First-principles data

1. Hf<sub>2</sub>RuAl<sub>3</sub> (P6<sub>3</sub>/mmc, no. 194): DFT-HSE06 (remark: without LO-TO splitting) highest optical phonon frequency at Γ 492 cm-1
2. ordered PbZnS<sub>1.5</sub>Te<sub>0.5</sub> (R3m, no. 160): SevenNet-l3i5 (machine-learned potential) (remark: without LO-TO splitting) highest optical phonon frequency at Γ 277 cm-1
3. ordered Ga<sub>0.25</sub>Al<sub>0.75</sub>P (Pmm2, no. 25), (100) in-plane biaxial strain of +1.5%, no out-of-plane cell relaxation: GAM (remark: without LO-TO splitting) highest optical phonon frequency at Γ 419 cm-1
4. rock-salt LuBi (Fm-3m), -1.5% uniaxial strain along [001], other dimensions held: DFT-PBEsol (remark: without LO-TO splitting) highest optical phonon frequency at Γ 133 cm-1
5. BaPdO<sub>3</sub> (P6<sub>3</sub>/mmc, no. 194): vdW-DF3-opt2 (remark: without LO-TO splitting) highest optical phonon frequency at Γ 581 cm-1
6. PuCoC<sub>2</sub> (Amm2, no. 38), (001) biaxial strain, ε = +1.5%: CHGNet 0.3.0 (machine-learned potential) (remark: without LO-TO splitting) highest optical phonon frequency at Γ 1145 cm-1
7. CCl<sub>3</sub>F<sub>3</sub>Si (C2/m, no. 12), at p = 1 GPa: rVV10 (remark: without LO-TO splitting) highest optical phonon frequency at Γ 1136 cm-1
8. YCoIn (C2/m, no. 12): DFT-HSE06 (remark: doubtful: it relaxed to a cell whose proportions differ from the given one's by over 8%; without LO-TO splitting) highest optical phonon frequency at Γ 227 cm-1
9. InGaS2Se (Cmc21): MACE-MPA-0+D3(BJ) (machine-learned potential) (remark: without LO-TO splitting) highest optical phonon frequency at Γ 360 cm-1
10. La<sub>2</sub>Pd<sub>4</sub>P<sub>3</sub> (I-4m2, no. 119): MACE-MPA-0 (machine-learned potential) (remark: without LO-TO splitting) highest optical phonon frequency at Γ 310 cm-1
11. ordered Rb<sub>0.5</sub>Li<sub>0.5</sub>AgSe (C2/m, no. 12): r²SCAN+D3(BJ)-ATM (remark: without LO-TO splitting) highest optical phonon frequency at Γ 531 cm-1
12. gray arsenic: DFT (LDA) (remark: without LO-TO splitting) highest optical phonon frequency at Γ 236 cm-1 [experimental value: highest zone-centre phonon 256 cm⁻¹ (at room temperature, by Raman spectroscopy, on a single crystal)]
13. Sc2FeGaC (P4/mmm): PET-OMat-S (machine-learned potential) (remark: without LO-TO splitting) highest optical phonon frequency at Γ 800 cm-1
14. LaMgPS (R-3m): DFT-PBEsol (remark: without LO-TO splitting) highest optical phonon frequency at Γ 324 cm-1
15. strontium metavanadate (SrV<sub>2</sub>O<sub>6</sub>) (P-31m, no. 162): MACE-MPA-0 (machine-learned potential) (remark: without LO-TO splitting) highest optical phonon frequency at Γ 712 cm-1
16. Sc<sub>3</sub>Rh<sub>2</sub>Pt (P4/mmm, no. 123): DFT-HSE06 (remark: without LO-TO splitting) highest optical phonon frequency at Γ 295 cm-1